[HSEsol] InGa2PAs2 [I-4m2]: volume = 23.1 Å³ per atom
[HSE06] GdCuMnGe₂ [#119], biaxially strained by -3.6% in the (100) plane: volume = 17.3 Å³ per atom
[PBEsol] Ru₇Pt [#42]: volume = 13.5 Å³ per atom
[BEEF-vdW] KHCl2 [R-3m]: volume = 32.0 Å³ per atom
[HISS] SrInGeH [P3m1]: volume = 21.8 Å³ per atom
[rVV10] Mo3S2Te4 [P3m1]: volume = 23.6 Å³ per atom
[vdW-DF] VBiO₅ [#15]: volume = 16.8 Å³ per atom
[SevenNet-l3i5 (machine-learned potential)] Li₆OTe₂ [#225]: volume = 18.1 Å³ per atom
[MS-PBEl] ZrNiCuAl [#216], biaxially strained by -0.75% in the (001) plane: volume = 14.4 Å³ per atom
[SevenNet-l3i5 (machine-learned potential)] cadmium silicon phosphide chalcopyrite: volume = 21.7 Å³ per atom
[vdW-DF-C09] AsP [#164], at 6 GPa: volume = 19.0 Å³ per atom
[PET-MAD-S 1.6 (machine-learned potential)] Na2KAt3 [P-3m1]: volume = 41.5 Å³ per atom
[MACE-MPA-0+D3(BJ) (machine-learned potential)] CaMg₇O₈ [#156]: volume = 12.4 Å³ per atom
[r2SCAN] Ca2RhNi2 [Immm]: volume = 18.3 Å³ per atom
[r2SCAN] SrScPt₂Ga₄ [#38]: volume = 18.6 Å³ per atom
[r2SCAN] Ti₃Mo [#65]: volume = 16.4 Å³ per atom
[PBEsol] V₄CrW [#10]: volume = 13.1 Å³ per atom
[PET-OMat-S+D3(BJ) (machine-learned potential)] ZrTi₂S₃H₃Br₃ [#8]: volume = 15.9 Å³ per atom
[PBEsol] zinc(II) oxide [#216], uniaxial strain ∥ [001]: +2.4%: volume = 11.9 Å³ per atom [measured: unstrained ZnO (P63mc): volume 11.90 Å³/atom (293 K, diffraction)]
[TM] Ga₅Sb₂As₃ [#119] (remark: doubtful: the cell isn't fully relaxed): volume = 24.7 Å³ per atom
[r2SCAN] TaZrCrRu [P4mm]: volume = 16.2 Å³ per atom
[HSE06] CsRbPdCl₄ [#47]: volume = 36.3 Å³ per atom
[HSE06] AlNbMo₄ [#164]: volume = 15.7 Å³ per atom
[SG4] MgZrIrAl [#216]: volume = 16.3 Å³ per atom
[LDA] Sb₂Ti₄O₁₁ [#12]: volume = 11.7 Å³ per atom
[LDA] Hg₄S₃Te [#38]: volume = 26.9 Å³ per atom
[PET-OMAD-S (machine-learned potential)] MoRu₂ [#187]: volume = 14.0 Å³ per atom
[revTPSS] IrPtCu₂ [#99]: volume = 13.0 Å³ per atom
[SevenNet-l3i5 (machine-learned potential)] CaHfF₆ [#225]: volume = 19.6 Å³ per atom
[rVV10] ferrous sulfide [#129], uniaxial strain ∥ [100]: +2%: volume = 16.4 Å³ per atom [measured: unstrained FeS (P4/nmm): volume 16.98 Å³/atom (diffraction)]
[r2SCAN] Al₆PAs₄Sb [#156]: volume = 23.5 Å³ per atom
[PBEsol] CuGePTe [#160]: volume = 22.9 Å³ per atom